PBE+D3(BJ) predicts that W2Mo2Te3SSe4 (space group Pm) has a volume of 21.0 Å³/atom.
Experiment gives BeO (P42/mnm) a volume of 6.97 Å³/atom (diffraction). SevenNet-l3i5+D3(BJ) (machine-learned potential) predicts that beta-beryllium oxide has a volume of 7.1 Å³/atom.
Experiment gives CuZn (Pm-3m) a volume of 12.77 Å³/atom (diffraction). PBEsol predicts that rhombohedral CuZn (space group R-3m) has a volume of 12.4 Å³/atom.
In experiments on ZrTiSe4 (P2/m), the volume is 23.13 Å³/atom (diffraction). PBE+D3(BJ) gives ZrTiSe4 (space group P2/m) a volume of 22.3 Å³/atom.
PBE predicts that hexagonal C<sub>6</sub>Li (space group P6/mmm) has a volume of 8.6 Å³/atom.
In the lab, ZrGeO4 (I41/a) shows a volume of 10.41 Å³/atom (diffraction). PBE predicts that tetragonal zirconium germanate (ZrGeO<sub>4</sub>) (space group I-4m2) has a volume of 12.7 Å³/atom.
PBEsol predicts that monoclinic ordered In<sub>0.4</sub>Ga<sub>0.4</sub>Al<sub>0.2</sub>As<sub>0.4</sub>P<sub>0.6</sub> (space group Cm) has a volume of 23.1 Å³/atom.
PBEsol gives ε-iron monosilicide (space group P2<sub>1</sub>3) a volume of 10.8 Å³/atom.
Experiment gives Sb2Te3 (R-3m) a volume of 31.97 Å³/atom (302 K, diffraction). PBE+D3 gives Sb2Te3 (space group R-3m) a volume of 32.8 Å³/atom.
PBEsol predicts that monoclinic FePbPdSn<sub>3</sub> (space group C2) has a volume of 20.1 Å³/atom.
r²SCAN predicts that orthorhombic ordered Ta<sub>0.25</sub>Nb<sub>0.75</sub>P (space group Pmm2) has a volume of 16.0 Å³/atom.
As measured, Ge (Fd-3m) has a volume of 22.63 Å³/atom (298 K, diffraction). GFN1-xTB (tight binding) predicts that diamond-cubic germanium (space group Fd-3m) has a volume of 24.4 Å³/atom.